DFT results

* H₄GeNBr₃ (No. 146), on the lattice of H4GeNCl3: r2SCAN+D3(BJ) median optical transition energy E_med 5.177 eV
* Hg2SnSiAs4 (Ama2): PET-OMAD-S (machine-learned potential) highest zone-center phonon frequency of the computed cell 351.9 cm^-1, energy relative to the I-4 ordering 75.95 meV/atom
* MgNi2O5 (Cmcm), spins ferromagnetic: HSE06 highest spin magnetic moment among all atomic sites 1.407 μB
* TaPd₆Al (No. 123), +1% uniaxial strain along [001]: EAM (force field) average volume per atom 15.5 Å^3/atom
* Mg4NiPd2Ag (R-3m): PET-OMat-S (machine-learned potential) elastic tensor component C44 19.90 GPa, ν_H 0.386, longitudinal wave speed c_L in a polycrystal 4.264 km s⁻¹, aggregate shear-wave velocity V_S 1.835 km s⁻¹, θ_D from elastic constants 243.8 K
* Y₃MnAl₃Si₂ (No. 189): LDA (remark: doubtful: it includes the strain energy of another functional's geometry) heat of formation -0.63 eV atom⁻¹
* W₄S₇Te (No. 156): GFN1-xTB (tight binding) lowest optical phonon frequency at Γ (imaginary shown as negative) 16.00 cm^-1
* TiNbCo₂Cu (No. 40): r2SCAN crystal density 7.970 g/cm3, average nearest-neighbor distance ⟨d_NN⟩ 2.434 Å, unit-cell edge length a 5.853 Å, b-axis length 9.588 Å, lattice parameter c 9.569 Å
* Ba₄Pd₄Li₃CdZn₄ (No. 160): r2SCAN K_0 39 GPa
* MnRhAgSn (No. 216): PBEsol heat of formation -0.06 eV atom⁻¹
* CoCl2, sheet: LDA magnetic moment per atom 1.00 Bohr magnetons per atom
* BaSr₂CaTe₄ (No. 10): PBEsol average volume per atom 36.5 Å^3/atom
* Sn₂HfH₈ (No. 12): r2SCAN+rVV10 electronic DOS in a window of about ±0.4 eV centered on the Fermi energy 0.161 states/eV per atom
* Au₂CdGeS₄ (No. 31): LAK electron band mass 0.49 mₑ
* MgGeO₃ (No. 146), -1.2% biaxial strain in the (0001) plane: PET-OMAD-S+D3(BJ) (machine-learned potential) average volume per atom 9.3 Å^3/atom [measured: unstrained MgGeO3 (C2/c): volume 10.88 Å³/atom (293 K, diffraction)]
* SrMgYTaO₆ (No. 216), on the lattice of BaMgYTaO6: r2SCAN electron band mass 0.93 mₑ